Simulation summary

Formula	Space group	Case	Method	Remark	net spin moment [μB/atom]	measured
RaCrS2	P4/nmm	+4.5% biaxial strain in the (001) plane, other dimensions held	HISS	-	1.00	-
Gd2AgZn	P4/mmm, No. 123	+2% (001) biaxial strain	MS-B86bl	-	3.75	-
VOF2	Imm2	spins parallel	B3LYP	-	0.25	-
uranium diantimonide	P4/nmm, No. 129	-	hybrid DFT (HSE06)	not the ground state	0.70	-
CsCl-type CoSi	Pm-3m	-	MS2	-	0.47	-
Pd9Ni2Au	P4/mmm	-	AM05+SOC	-	0.28	-
RhCo2Pt2Al5	P4/mmm	-	TM	-	0.08	-
KUCuS3	Cmcm, No. 63	+1.5% uniaxial deformation along [001], cell otherwise fixed	BEEF-vdW	-	0.33	-
Mn2FeCoC4	I-4, No. 82	-	SOGGA	-	0.12	-
Mn2Pd3Al	P4mm, No. 99	ferromagnetic (101) sheets with alternating magnetization	DFT (PBEsol)	-	0.00	-
Fe14CoPd	I4/mmm, No. 139	-	DFT (PBEsol)	-	2.28	-
rutile vanadium(IV) oxide	P4_2/mnm, No. 136	sheared by +0.75% between the [110] and [001] axes	vdW-DF	-	0.33	-
Ti8Co3Ag	P4/mmm, No. 123	-	hybrid DFT (HSE06)	-	0.13	-
NbCo2Pt	Fm-3m, No. 225	-	DFT (LDA)	-	0.03	-
FeCo2Al	P4/mmm	on the lattice of FeCo2Sn	rMS-RPBEl	-	1.26	unstrained FeCo2Al (Fm-3m): saturation moment per atom 1.317 μB
FeTlO3	R-3, No. 148	sheared by +1.5% between the [1-100] and [11-20] axes	DFT (r2SCAN)	-	0.00	-
FePdB2	Imma	spins ferromagnetic	DFT (r2SCAN)	-	0.26	-
BaCaRuGaO6	F-43m, No. 216	-	rVV10	not the ground state	0.30	-
Co4NiCu3	R-3m, No. 166	+1% (10-10) biaxial strain	DFT (r2SCAN)	-	0.97	-
W4Fe5Ge	P4/mmm, No. 123	-	MS-B86bl	-	0.80	-
Ti2PtAl3	P63/mmc	+2% biaxial strain in the (0001) plane	PBEsol+SOC	doubtful	0.14	-
NbNi8	I4/mmm, No. 139	+1.5% (100) biaxial strain	DFT (r2SCAN)	-	0.26	-
cobalt metal	R-3m, No. 166	-	DFT (LDA)	-	1.52	Co (phase not stated): saturation moment per atom 1.71 μB (ground state)
CoNi3Cu2	P-3m1, No. 164	-	DFT (PBEsol)	-	0.55	-